crystal; space group; case; measured; method; remark; result
BaAg2SnS2Se2; C2; +1% (001) biaxial strain; -; r²SCAN; -; lowest zone-center optical phonon frequency (negative if imaginary) 38.75 cm-1
ordered Cs0.4Li0.6I; C2/m; -; -; WC; -; reciprocal of the direction-averaged inverse hole effective mass 0.879 m_0
CsLiS; P4/nmm; -; -; HSE; -; "volumetric mass density 3.618 g/cm^3; average nearest-neighbor distance 2.853 angstrom; lattice parameter a 4.463 angstrom; unit cell dimension c 7.922 angstrom; mean bond length between the Cs site and its 9 nearest neighbours 3.499 angstrom"
YInAl2N4; I-4; +4.5% (001) biaxial strain; -; HSE; -; V/N 13.1 Å^3/atom
Hf3GeC; Cmcm; -; -; r²SCAN; without LO-TO splitting; highest optical phonon frequency at Γ 628 cm-1
thorite (ThSiO4); -; -; formation enthalpy = -2117.5 kJ/mol (thorite, 298.15 K); r²SCAN; -; enthalpy of formation -3.68 eV per atom
NiGe; P213; -; NiGe (Pnma): volume = 13.40 Å³/atom (diffraction); r²SCAN; -; V/N 12.7 Å^3/atom
NbVBr6; I4/mmm; -; -; BLYP; -; enthalpy of formation -0.88 eV per atom
Ti2AlN; P63/mmc; -; a = 2.991 Å (hexagonal H phase), density = 4.31 g/cm³ (H phase, 298 K, from X-ray lattice parameters); r²SCAN; -; "lattice parameter a 2.977 angstrom; unit cell dimension c 13.62 angstrom; volumetric mass density 4.344 g/cm^3; average nearest-neighbor distance 2.263 angstrom; shortest N–X distance (X in the first shell) 2.076 angstrom; longest N bond length in the first coordination shell 2.076 angstrom"
Ba2NiSi3; Pmm2; -; -; r²SCAN+rVV10; -; V/N 24.4 Å^3/atom
Y2BiO2; I4/mmm; uniaxial [100] strain of +4.5%; -; GGA-PBEsol; -; lowest zone-center optical phonon frequency (negative if imaginary) 58.11 cm-1
Rh3AuAl4; P4/mmm; -; -; HISS+SOC; -; near-Fermi-level density of states (DOS, window half-width ≈ 0.2 eV) 0.180 states/eV per atom
BeNaAgSiSe4; I-4; -; -; HSE; -; theoretical bandgap energy 2.61 eV
ordered Y2P0.5As0.5Bi; P2/m; -; -; r²SCAN; -; mean bond length between the Y site and its 6 nearest neighbours 3.019 angstrom
ScGaF6; R-3; -; -; GGA-PBEsol; -; V/N 14.1 Å^3/atom
Ti3TaSe6Te2; P2/m; with the lattice vectors of Hf3TaSe6Te2; -; r²SCAN+rVV10; -; "average nearest-neighbor distance 2.633 angstrom; mean bond length between the Ti site and its 6 nearest neighbours 2.621 angstrom"
Zr2VC; P-6m2; -; -; SevenNet-0 (machine-learned potential); -; enthalpy of formation -0.32 eV per atom
CuAgAl2Br8; C2; -; -; GGA-PBEsol; doubtful: it relaxed to a cell whose proportions differ from the given one's by over 8%; "reciprocal of the direction-averaged inverse hole effective mass 3.400 m_0; arithmetic mean of the Voigt and Reuss shear moduli 4.85 GPa; Young's modulus E in the Hill approximation 12.06 GPa; highest phonon frequency at q = 0 for the cell used in the calculation 400.1 cm-1; Poisson's ratio (Hill) 0.244; isotropic aggregate VP 1.911 km s⁻¹"
ordered Cs0.5Rb1.5Te0.5Se0.5; I212121; -; -; GGA-PBEsol; -; "isotropic aggregate VP 2.456 km s⁻¹; transverse sound velocity vt of the polycrystalline aggregate 1.272 km s⁻¹; θD from the mean sound velocity 117.1 K"
GeS2; P42/nmc; [100], [001] shear strain component = +1.2%; -; r²SCAN+D3(BJ); -; "strain energy Es 0.088 meV/atom; τ 0.151 GPa"
LaAuO2; R-3m; +0.5% (0001) biaxial strain; -; HSE; -; theoretical bandgap energy 3.70 eV
Sr6Ca2N4Se; R3m; +1.6% (0001) biaxial strain; -; HSE; -; "theoretical Eg^dir 0.824 eV; strain energy Es 3.217 meV/atom; average in-plane stress (σxx + σyy)/2 (tensile > 0) 1.176 GPa"
MgAuZn2Se4; I-42m; +1.2% (001) biaxial strain; -; GGA-PBEsol; -; "near-Fermi-level density of states (DOS, window half-width ≈ 0.2 eV) 0.619 states/eV per atom; strain energy Es 1.032 meV/atom; average in-plane stress (σxx + σyy)/2 (tensile > 0) 0.509 GPa"
ordered Ga0.8Al0.2P; R3m; -; -; PET-MAD-S 1.6+D3(BJ) (machine-learned potential); -; "C44 43.42 GPa; Poisson's ratio (Hill) 0.247; estimated Vickers hardness (empirical correlation) 7.498 GPa; isotropic aggregate VP 6.217 km s⁻¹; transverse sound velocity vt of the polycrystalline aggregate 3.602 km s⁻¹; θD from the mean sound velocity 438.5 K"